First-principles data

InLa$_4$Ni [C2/c] / r2SCAN / volume: 31 Å³ per atom
Ag$_4$Ga$_3$La$_2$Zn [P$\bar{4}$m2] / r2SCAN / volume: 21 Å³ per atom
Ba$_2$Mn$_2$N$_6$Np [R$\bar{3}$m] / r2SCAN / volume: 16 Å³ per atom
Ge$_3$O$_{11}$Pb$_5$ [P3] / r2SCAN / volume: 17 Å³ per atom [expt.: volume = 16.95 Å³/atom (298 K, diffraction)]
TiCoC [P-62m] / r2SCAN / volume: 10 Å³ per atom
As$_2$La$_6$S$_3$Sb [C2/m] / r2SCAN+rVV10 / volume: 28 Å³ per atom
LaIn2AlSe6 [C2/c] / r2SCAN+rVV10 / volume: 28 Å³ per atom
Pd$_8$SbSn$_2$ [Immm] / r2SCAN / volume: 17 Å³ per atom
Sr [R-3m] / r2SCAN / volume: 57 Å³ per atom [expt.: Sr (Fm-3m): volume = 56.32 Å³/atom (diffraction)]
PdRhS$_4$V [Imma] / r2SCAN / volume: 18 Å³ per atom
BiO$_6$PbPu [P$\bar{3}$1c] / r2SCAN / volume: 16 Å³ per atom
Ba$_2$NiZn$_4$ [I4/mmm] / r2SCAN / volume: 27 Å³ per atom
Ag$_9$GaMg$_2$ [P4/mmm] / r2SCAN / volume: 17 Å³ per atom
CsK$_2$O$_5$Pu [Immm] / r2SCAN+U / volume: 19 Å³ per atom
Bi$_4$Ca$_3$Cu$_2$Zn$_2$ [P$\bar{3}$m1] / r2SCAN+rVV10 / volume: 25 Å³ per atom
C14H14Cu2I2N4 [C2/c] / r2SCAN+rVV10 / volume: 12 Å³ per atom
CrGeOS [Imm2] / r2SCAN+rVV10 / volume: 17 Å³ per atom
As$_3$CSe$_3$Y$_8$ [R$\bar{3}$m] / r2SCAN+rVV10 / volume: 25 Å³ per atom
GaLiSe$_4$Zn$_2$ [I$\bar{4}$2m] / r2SCAN / volume: 23 Å³ per atom
CoCu$_2$La$_8$ [C2/m] / r2SCAN / volume: 31 Å³ per atom
LiPuBr5 [C2/c] / r2SCAN+rVV10 / volume: 33 Å³ per atom
AlBaSi [P6$_3$/mmc] / r2SCAN / volume: 28 Å³ per atom
PPtZr$_2$ [P2$_1$/m] / r2SCAN / volume: 18 Å³ per atom
Al$_2$O$_9$SbSr$_3$ [P$\bar{3}$m1] / r2SCAN / volume: 12 Å³ per atom
CrNiPt$_2$ [Pmmm] / r2SCAN / volume: 14 Å³ per atom
BaP$_2$Sn [I$\bar{4}$2d] / r2SCAN+rVV10 / volume: 29 Å³ per atom
AsOY [Imm2] / r2SCAN / volume: 18 Å³ per atom
Ba$_3$Mg$_7$Zn$_2$ [R$\bar{3}$m] / r2SCAN / volume: 30 Å³ per atom
Ba2Au4ZnIn3 [P-4m2] / r2SCAN / volume: 26 Å³ per atom
C$_7$H$_6$BrCl [Pna2$_1$] / r2SCAN+rVV10 / volume: 12 Å³ per atom
KPa$_2$S$_5$ [Immm] / r2SCAN+rVV10 / volume: 25 Å³ per atom
Co$_3$Zr$_4$ [C2/m] / r2SCAN / volume: 18 Å³ per atom